First-principles data

Crystal & Symmetry & Case & Theory & Remark & Result & experimental value \\
\hline
Cr$_{2}$MnB$_{3}$ & Cmcm & - & r2SCAN & the magnetic order is undecided & maximum local magnetic moment 2.26 Bohr magnetons; J$_{s}$ 0.10 T; spin polarization ratio at the Fermi energy (absolute value) 10 %; E(lowest non-FM order) − E(FM) -30 meV per magnetic atom & - \\
Y$_{4}$Ag$_{4}$O$_{9}$ & Cm & - & r2SCAN & - & volume 15.5 Å3/atom & - \\
RbSc(SeO4)2 & P-3 & - & HSE06 & - & calculated band-gap energy 6.27 eV & - \\
CoVO$_{3}$F & Pc & - & r2SCAN+U & - & ρ$_{calc}$ 4.59 g cm⁻³; decomposition energy (negative if stable) 26 meV/atom & - \\
BaRh$_{3}$In$_{2}$ & P6mm & spin polarization neglected & r2SCAN & - & bulk modulus B$_{0}$ 99 GPa & - \\
zinc telluride (ZnTe) & P6$_{4}$22 & - & r2SCAN & - & formation energy from the elements -0.41 eV per atom & ZnTe (F-43m): formation enthalpy = -119 kJ/mol (at 298 K) \\
AsClF6 & P1, No. 1 & - & r2SCAN+D4 & - & net magnetic moment μ 0.00 Bohr magnetons per atom & - \\
Hf$_{2}$W$_{2}$C$_{3}$N & P6$_{3}$/mmc & - & PBE & - & formation energy from the elements -0.67 eV per atom & - \\
AgBiO$_{2}$ & C2/m & - & HSE06 & - & calculated E$_{g}$ (direct) 3.25 eV & - \\
Mn2FeCl6 & Pnnm & - & r2SCAN+U+rVV10 & - & maximum altermagnetic spin splitting 0.45 eV; mean altermagnetic spin-splitting energy ⟨ΔE⟩ 0.094 eV; energy of the lowest non-altermagnetic order relative to the lowest altermagnetic order 10.4 meV per magnetic atom & - \\
BaIr2Ga2 & I4/mmm & no spin & r2SCAN & - & bulk modulus B$_{0}$ 71 GPa & - \\
iron(III) chloride (FeCl$_{3}$) & R-3 & - & PBE & - & net magnetic moment μ 0.00 Bohr magnetons per atom & - \\
C15 HfCo$_{2}$ & Fd-3m & - & r2SCAN & - & modulus of rigidity (G) 90 GPa; elastic modulus 232 GPa & - \\
CuFe$_{3}$Sb$_{2}$O$_{8}$ & R-3m & - & r2SCAN & - & formation energy from the elements -1.38 eV per atom & - \\
KOsO3 & Pm-3m & - & r2SCAN+rVV10 & - & volume 11.7 Å3/atom & - \\
CaNi(CN)$_{2}$ & P3m1 & - & r2SCAN+rVV10 & - & formation energy from the elements -0.24 eV per atom & - \\
VCoNi$_{2}$ & Cmcm & - & r2SCAN & - & bulk modulus B$_{0}$ 224 GPa & - \\
tetratantalum hafnium pentacarbide (HfTa$_{4}$C$_{5}$) & P6$_{3}$/mmc & - & PBE & - & volume 11.6 Å3/atom & - \\
KBaMn$_{4}$As$_{4}$ & P4/mmm & - & r2SCAN & - & maximum local magnetic moment 3.84 Bohr magnetons; J$_{s}$ 0.00 T; spin polarization ratio at the Fermi energy (absolute value) 0.0 %; E(lowest non-FM order) − E(FM) -326 meV per magnetic atom & - \\
KZnAs & P-6m2 & - & r2SCAN & - & ρ$_{calc}$ 3.77 g cm⁻³; decomposition energy (negative if stable) 9 meV/atom & - \\
TbCuGe & P63mc & - & r2SCAN & - & modulus of rigidity (G) 51 GPa; elastic modulus 129 GPa & - \\
Cr$_{3}$VSe$_{2}$S$_{4}$ & Imm2 & - & r2SCAN & - & ρ$_{calc}$ 4.23 g cm⁻³; decomposition energy (negative if stable) 56 meV/atom; energy of cohesion 4.17 eV per atom & - \\
TaBP & Pnma & - & PBE & - & net magnetic moment μ 0.00 Bohr magnetons per atom & - \\
Cu$_{2}$Co$_{9}$O$_{11}$ & P-1 & - & r2SCAN & - & volume 9.6 Å3/atom & - \\
La$_{3}$Mg$_{3}$Ag$_{2}$Zn & P-62m & - & PBE & - & modulus of rigidity (G) 15 GPa; elastic modulus 41 GPa & - \\
SbAs$_{3}$Te$_{6}$ & Pm & - & r2SCAN+D3 & - & volume 29.8 Å3/atom & - \\
PbNiCo$_{3}$O$_{8}$ & C2/m & - & r2SCAN+U & - & net magnetic moment μ 0.00 Bohr magnetons per atom & - \\
LiCoVO4 & Imma & - & r2SCAN+U & - & maximum local magnetic moment 2.59 Bohr magnetons; J$_{s}$ 0.00 T; E(lowest non-FM order) − E(FM) -5 meV per magnetic atom & - \\
Ba4Cu3FeO8 & P42/mmc & - & r2SCAN & - & net magnetic moment μ 0.00 Bohr magnetons per atom & - \\
table salt (NaCl) & P6$_{3}$/mmc & - & PBE & - & volume 28.0 Å3/atom & NaCl (Fm-3m): volume = 22.42 Å³/atom (295 K, diffraction) \\
cubic perovskite SrTaO$_{3}$ & Pm-3m & - & r2SCAN & - & ρ$_{calc}$ 8.02 g cm⁻³; decomposition energy (negative if stable) 74 meV/atom; energy of cohesion 6.78 eV per atom; density of states at the Fermi energy 0.22 per eV per atom & - \\
Pt$_{2}$ZrAl & P6$_{3}$/mmc & - & r2SCAN & - & bulk modulus B$_{0}$ 192 GPa & - \\